Computed values

PBE+D3 gives tetragonal Mo5Si3 (space group I4/mcm) an atomic volume of 14.0 Å3/atom. Experimentally, Mo5Si3 (I4/mcm) has a volume of 14.17 Å³/atom (diffraction).
optB86b-vdW predicts that olivine-type GeMg2Se4 has an atomic volume of 24.1 Å3/atom.
rev-vdW-DF2 gives tetragonal AuHf (space group P4/nmm) an atomic volume of 19.2 Å3/atom.
BEEF-vdW predicts that orthorhombic AgTe (space group Pnma) has an atomic volume of 28.4 Å3/atom. Measurements on it find a volume of 25.74 Å³/atom (diffraction).
revPBE+D3 gives rhombohedral AsSb (space group R3m) an atomic volume of 24.2 Å3/atom. Experiment gives AsSb (R-3m) a volume of 25.35 Å³/atom (diffraction).
r²SCAN+rVV10 gives tetragonal PtS (space group P42/mmc) an atomic volume of 18.4 Å3/atom. When PtS (P42/mmc) is measured, the volume is 18.36 Å³/atom (diffraction).
SCAN gives tetragonal SiU3 (space group I4/mcm) an atomic volume of 18.1 Å3/atom. Experiment gives it a volume of 19.77 Å³/atom (diffraction).
r²SCAN+D3 gives monoclinic Cs2P2Se6Sn (space group P21/c) an atomic volume of 33.1 Å3/atom. In experiments on it, the volume is 32.97 Å³/atom (293 K, diffraction).